Simulation summary

When Ni4AgPdSn8 (space group C2/m) (-3% biaxial strain in the (001) plane, other dimensions held) is calculated with HSE06, the computed band gap is 0.00 eV.

We ran BEEF-vdW on calcium indate (space group Fd-3m) and found that its volume is 14.9 Å³/atom.

We ran r²SCAN+D4 on C8H7BrO2 (space group P-1) (under 4 GPa) and found that its volume is 8.7 Å³/atom. As measured, C8H7BrO2 (P-1) at ambient pressure has a volume of 10.70 Å³/atom (173 K, diffraction).

When CdHg4Se5 (space group I-4) ((001)-plane biaxial strain: -1.5%) is calculated with GGA-PBEsol, the volume is 28.6 Å³/atom.

When PbIn2O4 (space group Fd-3m) is calculated with LDA, the computed band gap is 2.08 eV.

We ran r²SCAN on Y2PdMn3In4 (space group P-4m2) and found that its net moment is 1.23 μB/atom.

When Ag2PbHfO4 (space group P-6m2) is calculated with PET-OMat-S (machine-learned potential), the lowest optical phonon at the zone centre (negative if imaginary) is -145.6 cm⁻¹.

When Ti3Rh6SnGe2 (space group Immm) is calculated with MACE-MPA-0 (machine-learned potential), the energy of formation is -0.76 eV/atom.

We ran MVS on Mg6SnAl (space group P4/mmm) ((100)-plane biaxial strain: +1.5%) and found that its computed band gap is 0.00 eV.

We ran HSE06+D3 on AuS2Cl (space group C2221) (uniaxial strain ε = +1% along [100]) and found that its volume is 25.3 Å³/atom.

When Mg2AlVO6 (space group R3) is calculated with evGW0@r²SCAN, the computed smallest direct gap is 4.696 eV.

We ran r²SCAN on AgCdGaTe3 (space group Cc) and found that its energy relative to the Cm order with 71% unlike pairs is -0.842 meV/atom.

We ran GGA-PBEsol on Ca3Mn2N4 (space group C2/m) (spin-unpolarized) (remark: doubtful) and found that its lattice constant a is 10.84 Å and its lattice constant c is 8.017 Å.

We ran HSE06 on Co3Pt4Cu5 (space group P3m1) (uniaxial strain ε = +0.75% along [11-20]) and found that its computed band gap is 0.00 eV.

We ran r²SCAN on VCu (space group P4/mmm) (lattice fixed to that of VPt) and found that its mean distance to the nearest neighbour is 2.686 Å and its mean distance from the Cu site to its 12 nearest neighbours is 2.708 Å.

When MgAg4P2 (space group P42/mnm) is calculated with MACE-MPA-0 (machine-learned potential), the energy of formation is -0.02 eV/atom.

When AgMgPS2O2 (space group C2) is calculated with MACE-MPA-0 (machine-learned potential) (remark: without LO-TO splitting), the top optical phonon is 989 cm-1.

We ran GGA-PBEsol on CuCrO2 (space group P63/mmc) (spins up-up-down-down) and found that its largest spin moment on one atom is 2.812 μB and its energy relative to the parallel start is -1.349 meV per Cr atom. Measurements on CuCrO2 (R-3m) find an ordered moment of 2.8 μB (for Cr, give or take 0.2, the largest moment of an elliptical helix, at 5 K, by neutron diffraction, on a single crystal).

When SnSiO4 (space group P312) (ordering with P312 symmetry, 88% of pairs unlike) is calculated with GGA-PBEsol, the mean electron mass is 0.66 m_e.

When Co3Ag2Cu (space group C2/m) is calculated with GGA-PBEsol, the computed band gap is 0.00 eV.

We ran vdW-DF-cx on MgHgSn2O6 (space group R3) and found that its mean electron mass is 0.21 m_e.

We ran GFN1-xTB (tight binding) on TaMo3Se8 (space group P-6m2) ((0001)-plane biaxial strain: -1.6%) (remark: doubtful: it relaxed to a cell whose proportions differ from the given one's by over 8%) and found that its volume is 19.3 Å³/atom.

We ran AM05 on Na5HCl4 (space group I4/mmm) (remark: doubtful: it includes the strain energy of another functional's geometry) and found that its energy of formation is -1.42 eV/atom.

We ran GGA-PBEsol on Zr4B2SbS (space group P-6m2) and found that its energy of formation is -1.03 eV/atom.